Calculated properties

Within r2SCAN, RbSbSiO5 [Pna21, orthorhombic] is found to have a compression modulus of 101 GPa.

Within r2SCAN, vanadium(III) nitride [P63/mmc, hexagonal] is found to have a compression modulus of 272 GPa. Measurements on VN (B1, Fm-3m) find a bulk modulus of 268 GPa (film on MgO substrate).

lithium iron arsenide [I-4m2, tetragonal] was studied in r2SCAN, where its compression modulus equals 61 GPa. As measured, LiFeAs (P4/nmm) has a bulk modulus of 57.3 GPa (powder, X-ray diffraction in a helium-loaded diamond anvil cell).

Within r2SCAN, MgZn2As2 [P-3m1, trigonal] is found to have a compression modulus of 70 GPa.

Mg2Nb11Sb3 [Pmm2] was studied in r²SCAN+rVV10, where its compression modulus equals 157 GPa.

Within r2SCAN, Sc2N4S [Fd-3m] is found to have a compression modulus of 228 GPa.

Bi2SnS4 [Pnma, orthorhombic] was studied in r2SCAN, where its compression modulus equals 32 GPa.

CdBeS2 [I-42d, tetragonal] was studied in r²SCAN+rVV10, where its compression modulus equals 79 GPa.

TlPb6BiNiSi6O21 [P-1, triclinic] was studied in r2SCAN, where its compression modulus equals 43 GPa.

Within r2SCAN, ScInS2 [R-3m] is found to have a compression modulus of 53 GPa.

Within r2SCAN, B2 ScRu [Pm-3m] is found to have a compression modulus of 152 GPa.

Li4ZrGa6Al9 [R-3m, rhombohedral] was studied in r2SCAN, where its compression modulus equals 74 GPa.

LaMgAlS4 [Imma, orthorhombic] was studied in r2SCAN, where its compression modulus equals 71 GPa.

hafnium carbodiimide [C2/c, monoclinic] was studied in r²SCAN+rVV10, where its compression modulus equals 33 GPa.

Within r²SCAN+U, trititanium pentaoxide [Cmcm, orthorhombic] is found to have a compression modulus of 186 GPa.

Within r2SCAN, LaAg2O4 [C2/c, monoclinic] is found to have a compression modulus of 134 GPa.

Within r2SCAN, CoGa2 [Fm-3m] is found to have a compression modulus of 124 GPa.

Within r²SCAN+rVV10, W5Mo [Cmmm, orthorhombic] is found to have a compression modulus of 318 GPa.

Within r2SCAN, Bi4Ta18O13 [P4/mmm, tetragonal] is found to have a compression modulus of 166 GPa.

Within r2SCAN, Ni3CdGaGe [P-6m2, hexagonal] is found to have a compression modulus of 138 GPa.

Within r2SCAN, V6MnFe3 [R-3m, rhombohedral] is found to have a compression modulus of 132 GPa.

Within r²SCAN+U, LiNi2O4 [P4332, cubic] is found to have a compression modulus of 147 GPa.

OsPtBeSi [P21, monoclinic] was studied in r2SCAN, where its compression modulus equals 238 GPa.

Within r2SCAN, Ti3NbC4 [I4/mmm, tetragonal] is found to have a compression modulus of 278 GPa.

Within r2SCAN, SrBi4Ta2O11Te [Pmc21, orthorhombic] is found to have a compression modulus of 74 GPa.

Within r2SCAN, YMg9 [Cmmm, orthorhombic] is found to have a compression modulus of 40 GPa.

ScHf3N4 [P4/nmm, tetragonal] was studied in LDA, where its compression modulus equals 284 GPa.

Ba4Mn3O10 [Cmce, orthorhombic] was studied in r²SCAN+U, where its compression modulus equals 111 GPa.

Within r2SCAN, LaAgO2 [P63/mmc, hexagonal] is found to have a compression modulus of 99 GPa.

Rb2TiMo3O12 [C2, monoclinic] was studied in r2SCAN, where its compression modulus equals 17 GPa.

Y2Cu2O5 [Pna21, orthorhombic] was studied in r²SCAN+U, where its compression modulus equals 130 GPa.

Within r2SCAN, Sc6ZrN7 [R-3m, rhombohedral] is found to have a compression modulus of 219 GPa.